First-principles data

B1 magnesium sulphide
functional: r2SCAN
cell volume per atom: 17.6 A^3/atom
expt.: volume 17.61 Å³/atom (diffraction)

Ca2ScBiO6 (space group Fm-3m)
functional: HSE06
cell volume per atom: 13.5 A^3/atom

Nb4Ta3Mo2 (space group #164), at 6 GPa
functional: PET-OMat-S (machine-learned potential)
cell volume per atom: 17.1 A^3/atom

ordered Cd0.25Zn0.75S (space group #121)
functional: r2SCAN
cell volume per atom: 20.9 A^3/atom

Ag6AsPS6 (space group #146), at 1.5 GPa
functional: r2SCAN+D3(BJ)
cell volume per atom: 19.8 A^3/atom

NbVPd10 (space group #12)
functional: BEEF-vdW
cell volume per atom: 15.6 A^3/atom

CsAlAsH (space group #156), +2.4% (0001) biaxial strain
functional: PET-OMat-S+D3(BJ) (machine-learned potential)
cell volume per atom: 25.2 A^3/atom

Fe3Al (space group I4/mmm), -1% biaxial strain in the (001) plane
functional: EAM (force field)
cell volume per atom: 12.4 A^3/atom

AgCoO2 (silver cobaltite) (space group #166)
functional: PBEsol
cell volume per atom: 10.4 A^3/atom

BaAg2PbSSe3 (space group Cm)
functional: MACE-MPA-0 (machine-learned potential)
cell volume per atom: 28.4 A^3/atom

Ba6Tc2N6O (space group #148)
functional: PET-OMat-S (machine-learned potential)
cell volume per atom: 22.6 A^3/atom

ordered AlAs0.25Sb0.75 (space group #7)
functional: r2SCAN
cell volume per atom: 27.8 A^3/atom

Cr2Fe5Pd3 (space group #10)
functional: PBEsol
remark: doubtful
cell volume per atom: 12.3 A^3/atom

C28H14S2 (space group #2)
functional: rVV10
remark: doubtful: the cell isn't fully relaxed
cell volume per atom: 10.2 A^3/atom
expt.: volume 10.58 Å³/atom (297 K, diffraction)

LaO2 (space group #136)
functional: WC
cell volume per atom: 16.2 A^3/atom

Ni2Au3CuSn6 (space group #162), +1% (0001) biaxial strain
functional: r2SCAN
cell volume per atom: 20.1 A^3/atom

Pb4GeSi7 (space group P3m1), at 4 GPa
functional: PBEsol
cell volume per atom: 23.7 A^3/atom

ordered Cd0.25Zn0.75O (space group #166)
functional: SevenNet-0+D3(BJ) (machine-learned potential)
cell volume per atom: 10.8 A^3/atom

TaHf7N4 (space group P3m1), +1.6% biaxial strain in the (0001) plane
functional: PBEsol
cell volume per atom: 15.2 A^3/atom

Ca5Pb4Al (space group #123), at 1 GPa
functional: PBEsol
cell volume per atom: 27.4 A^3/atom

Fe3CoPt2Ni2 (space group Pmmm), +1.5% uniaxial strain along [100]
functional: EAM (force field)
cell volume per atom: 11.7 A^3/atom

MoCr3Al2C2 (space group P3m1), +0.5% biaxial strain in the (10-10) plane
functional: PBEsol
cell volume per atom: 11.5 A^3/atom

V5Ru2Fe (space group I4/mmm), +2% uniaxial strain along [001]
functional: PBEsol
cell volume per atom: 12.6 A^3/atom

AlN (space group Fm-3m), -1.5% uniaxial strain along [001]
functional: PBEsol
cell volume per atom: 8.2 A^3/atom
expt.: unstrained AlN (P63mc): volume 10.43 Å³/atom (diffraction)